Calculated properties

Calculations on CSi3O8 [C2/m, no. 12] with PBE0 yield a calculated smallest direct gap of 5.891 eV.

Calculations on ordered Ge0.5Si5.5C [R3m, no. 160] ((0001) biaxial strain, ε∥ = +2.4%, ε⊥ = 0) with TPSS yield an electronic DOS in a window of about ±0.4 eV centered on the Fermi energy of 0.085 states/eV per atom.

With PBE+D3(BJ), we obtain for WSSe [P-6m2, no. 187] (ordered, space group P-6m2, 35% unlike pairs) an energy relative to the ordered P3m1 structure of 0.804 meV atom⁻¹.

Calculations on PdCoSi2 [P21/m] with optB88-vdW yield a calculated band gap of 0.0 eV.

With AM05, we obtain for ThRu2Ga2 [I4/mmm] a volume per atom of 18 Å³/atom.

Calculations on OsGe [P213, no. 198] ((111) biaxial strain, ε = -0.8%) with PET-OMAD-S+D3(BJ) (machine-learned potential) yield a lowest optical phonon frequency at Γ (imaginary shown as negative) of 79.33 cm^-1.

With WC, we obtain for YInAl2N4 [C2/m] (remark: doubtful: it includes the strain energy of another functional's geometry) an enthalpy of formation of -0.9 eV atom⁻¹.

With DFT (PBEsol), we obtain for ScAg2Mg [Fm-3m, no. 225] ((110) biaxial strain, ε = -3.6%) a density ρ of 6.743 g/cm^3, an average nearest-neighbor distance of 2.768 Å, a shortest center-to-vertex distance in the Sc coordination polyhedron of 2.794 Å, a longest center-to-vertex distance in the Sc coordination polyhedron of 2.882 Å and a strain component in the direction normal to (110) of 2.682 %.

With RPBE, we obtain for LiNbO3 [Cmcm] a relative total energy (R3c phase taken as zero) of 55.64 meV atom⁻¹.

Calculations on PbTi2SnO6 [P4/mmm] (at 1.5 GPa) with r2SCAN meta-GGA yield a harmonic average of the effective mass of holes over crystal directions of 0.423 m₀.

With GFN1-xTB (tight binding), we obtain for ordered PbS0.25Se0.75 [Imma, no. 74] (remark: doubtful: the cells may differ in a second way, such as a distortion that only some of them made, so their differences needn't come from the stated change) an energy relative to the ordered Pmm2 structure of 1.139 meV atom⁻¹.

Calculations on La3Mg [Pm-3m, no. 221] with DFT-LDA yield a VRH Poisson's ratio of 0.268, a longitudinal sound velocity vl (polycrystalline) of 3.267 km/s, a polycrystalline transverse sound velocity of 1.840 km/s and a θD from elastic constants of 192.2 K.

Calculations on α-cristobalite germanium(IV) oxide ((001) biaxial strain, ε = +2.4%) with DFT-LDA yield a strain-induced change in total energy of 2.317 meV atom⁻¹ and a direction-averaged in-plane stress σip (positive for tension) of 1.129 GPa.

Calculations on RuCo8Ni [P3m1, no. 156] with DFT (PBE) yield an electronic DOS in a window of about ±0.2 eV centered on the Fermi energy of 0.915 states/eV per atom, a spin polarization around the Fermi energy of -48.94 % and a maximum local spin moment of 1.762 μB.

Calculations on BaZrIr6Si4 [P6/mmm, no. 191] with DFT (PBEsol) yield a volume per atom of 16 Å³/atom.

Calculations on InCo7O12 [Im-3, no. 204] with PBE+U yield a volume per atom of 9 Å³/atom.

Calculations on HfNbC2 [P4/mmm] with DFT (PBE) yield a density ρ of 10.32 g/cm^3, an average nearest-neighbor distance of 2.274 Å, a lattice parameter a of 3.233 Å, a unit-cell edge length c of 4.549 Å and a mean distance between the hafnium site and the 6 closest atoms of 2.282 Å.

Calculations on Ta3B2Si [P-3m1, no. 164] (+2.4% axial strain in the [0001] direction) with DFT-LDA yield a lattice parameter a of 3.213 Å, a unit-cell edge length c of 8.949 Å, a density ρ of 12.29 g/cm^3, an average nearest-neighbor distance of 2.304 Å, a shortest center-to-vertex distance in the Ta coordination polyhedron of 2.217 Å and a longest center-to-vertex distance in the Ta coordination polyhedron of 2.287 Å.

With RPBE, we obtain for W (wolfram) [Im-3m, no. 229] an electronic DOS in a window of about ±0.2 eV centered on the Fermi energy of 0.444 states/eV per atom, an average electron speed at the Fermi level of 7.892 10⁵ m/s, a Drude ħω_p (rms average over x, y and z) of 7.276 eV and a product of resistivity and electron mean free path, averaged over directions of 8.855 10⁻¹⁶ Ω m². As measured, it has a plasma energy of 7 eV (infrared surface-wave interferometry). As measured, W (Im-3m) has a product of resistivity and mean free path of 10.1 10⁻¹⁶ Ω m² (film, by Fuchs' model, Fuchs-Sondheimer fit of resistivity against thickness).

Calculations on V3S2 [R32, no. 155] with PET-OMat-S (machine-learned potential) (remark: without LO-TO splitting) yield an ω_max(Γ) of 412 cm^-1.

Calculations on BaLiAgGeSe4 [I-4, no. 82] (+3% axial strain in the [001] direction) with r2SCAN meta-GGA yield a strain-induced change in total energy of 2.056 meV atom⁻¹ and a uniaxial tensile stress (negative in compression) of 0.799 GPa.

Calculations on HfZr2SiO8 [P2/m, no. 10] with SevenNet-l3i5 (machine-learned potential) yield a bulk modulus of 218 GPa.

Calculations on VWO5 [I4mm, no. 107] (at the lattice parameters of SnWO5) with DFT (PBEsol) yield a magnetic moment of 0.1 μB/atom.

Calculations on a two-dimensional (2D) nanosheet of SnPtS2Se2 (biaxial in-plane strain ε = +1.2%) with HSEsol yield a calculated smallest direct gap of 2.089 eV.

Calculations on CoPt2Si6 [Immm] with MACE-MPA-0 (machine-learned potential) yield a lowest optical phonon frequency at Γ (imaginary shown as negative) of 63.72 cm^-1.

With DFT (PBE), we obtain for BaSb2 [P21/m, no. 11] (+3% axial strain in the [010] direction) a longest center-to-vertex distance in the Ba coordination polyhedron of 4.594 Å and a mean lateral strain ε_lat of -0.839 %.

With DFT-LDA, we obtain for Ag2HgSiO4 [Pc, no. 7] (-0.8% axial strain in the [010] direction) a calculated band gap of 0.0 eV.

With WC, we obtain for La2RuVO6 [P4/mmm, no. 123] (2.5 GPa) a calculated band gap of 0.0 eV.

With DFT (PBEsol), we obtain for AgGaSeTe [P3m1] (-2.4% uniaxial strain along [0001], other dimensions held) an average nearest-neighbor distance of 2.733 Å, a shortest center-to-vertex distance in the Ag coordination polyhedron of 2.770 Å and a longest center-to-vertex distance in the Ag coordination polyhedron of 3.133 Å.

Calculations on ordered Sn0.5Ge0.3Si0.2 [Cm, no. 8] ((001) biaxial strain, ε = -0.5%) with PET-OMat-S (machine-learned potential) yield a strain-induced change in total energy of 0.409 meV atom⁻¹ and a direction-averaged in-plane stress σip (positive for tension) of -0.459 GPa.

With SevenNet-0+D3(BJ) (machine-learned potential), we obtain for Ga4TeSe2S [P3m1, no. 156] (ordered, space group P3m1, 12% unlike pairs) a ΔE relative to the P3m1 ordered structure (0% unlike pairs) of 1.871 meV atom⁻¹.

Calculations on W2TeO9 [Cmmm, no. 65] with DFT (PBE) (remark: doubtful) yield a me* of 0.26 m₀.